At the r²SCAN level, Li4Pd3Pt in P-6m2 shows a magnetic moment of 0.00 μ_B/atom.
According to HSE06, CaGeN2 in I-42d has a calculated minimum direct energy gap of 4.00 eV and a calculated E_g (with SOC) of 4.00 eV.
At the r²SCAN level, a (20-1)-oriented surface of Ti2MoC2 in C2/m shows a vacuum work function of 3.96 eV.
According to anisotropic Eliashberg theory in r2SCAN, In2AlS4 in Fd-3m (spin-orbit: if heavy) has a r2SCAN superconducting critical temperature from the anisotropic Eliashberg equations with any spin–orbit coupling (SOC) correction applied of 0.3 K.
When La2ZnTiO6 (P21/c) is measured, the static permittivity is 30 (ceramic, microwave frequency, sol-gel powder). According to HSE06, La2ZnTiO6 in P21/c has a static dielectric constant ε_0 of 37.3.
At the r²SCAN level, ZnBe2Te3 in P6_3mc shows a minimum directional electron effective mass of 0.37 m₀, a m*_e along the heaviest axis of 0.93 m₀, an electron density-of-states effective mass of 2.75 m₀, an interband spacing to the next-higher band at the electron band edge of 0.09 eV, a smallest vertical gap to the next band up among states near the conduction band edge of 0.00 eV and an energy of the lowest opposite-spin conduction state above the conduction band minimum of 0.00 eV.
At the r2SCAN+rVV10 level, RaGeAs2 in I-42d (temperature: 300) shows a phonon thermal conductivity along the c axis at room temperature from r2SCAN Boltzmann transport calculations of 0.69 W/mK.
According to an optimally tuned hybrid with spin-orbit coupling, Li3Ba2AgTe4 in Pmc2_1 has a calculated band gap E_g of 2.73 eV.
According to r2SCAN+rVV10, ZnInSbTe in Cc has a shear modulus μ of 22 GPa and a Young's modulus E of 58 GPa.
According to r2SCAN's bands fitted to HSE06's (with spin-orbit coupling), NaMgSb in P4/nmm (temperature: 900, bands: hse06, doping: 19) has an E_g used (HSE06+SOC, < 0 for band overlap) of 1.37 eV.
At the the Boltzmann equation for a metal (r2SCAN, scaled by Ziman's formula, with PBEsol's spin-orbit correction) level, Sc2AsTe in R-3m shows a r2SCAN Ziman electron-phonon resistivity at 77 K, SOC-corrected where applicable of 3.23 μΩ cm.
According to an independent-particle absorption spectrum (r2SCAN, shifted to G0W0's gap), CaMg2P2 in P-3m1 has a calculated absorption onset offset E_onset − E_g of 1.00 eV, a birefringence at 589 nm of 0.060 and a refractive index at 589 nm of 2.72.
According to r²SCAN, PdGaO2 in R-3m has an optical transmission window width above the lowest-energy plasmon of 0.27 eV, a width of the photon-energy range with indefinite permittivity of 0.87 eV, a C* of 6, a lightness L* of 62, an a* (CIE 1976 L*a*b*) of 3 and a CIE b* of -5.
Measurements on HfO2 (phase not stated) find a band gap of 6.0 eV. At the HSE06+D3 level, HfO2 in R-3 shows a calculated band gap E_g of 6.18 eV.
At the an optimally tuned hybrid (PBE-based) level, Al7BN8 in P3m1 shows an optimally tuned short-range exact-exchange fraction of 28.7 % and a Wannier spread Ω of the orbital used for tuning of 1.28 Å².
At the r²SCAN level, Os2HfSi in Fm-3m shows a magnetic moment of 0.00 μ_B/atom.
At the r2SCAN+rVV10 level, AgSbTe in C2/m shows an incompressibility of 36 GPa.
At the r²SCAN level, Rh3PbBiS2 in R-3m shows a density of 9.83 g/cm³, an E_coh of 4.32 eV per atom and an electronic DOS g(E_F) of 0.53 per eV per atom.
At the the Bethe-Salpeter equation (on r2SCAN's bands) level, KMgHF2 in P4/mmm shows a BSE binding energy of the lowest singlet exciton of 1.512 eV, a splitting between the lowest singlet and the lowest bright exciton of 0.000 meV, an offset above S_1 of the lowest singlet exciton that is not optically dark of 0.000 meV, a total oscillator strength f_tot of the first bright exciton of 7.04 per nm³, a f_osc (first bright exciton, optimal polarization) of 21.1 per nm³ and an E(S_1) − E(T_1) of 1058.4 meV.
According to r²SCAN, a (101)-oriented surface of YBC5 in Amm2 has a surface energy of 1.44 J/m2.
According to r²SCAN, Li2TiO2 in P2_1/m has a formation energy of -2.18 eV per atom.
According to r2SCAN+rVV10, ordered BiSb0.5As0.5 in Fd-3m has a magnetic moment of 0.00 μ_B/atom.
In experiments on CaWO4 (I41/a), the volume is 13.04 Å³/atom (298 K, diffraction). According to r2SCAN0, CaWO4 in I4_1/a has a V/N of 12.8 A^3/atom.
According to PBEsol, Na2CaTi3W3FeCo5As9 in P31m (temperature: 300) has a phonon contribution to the thermal conductivity along c at room temperature (Peierls–Boltzmann equation, GGA-PBEsol) of 2.01 W/mK.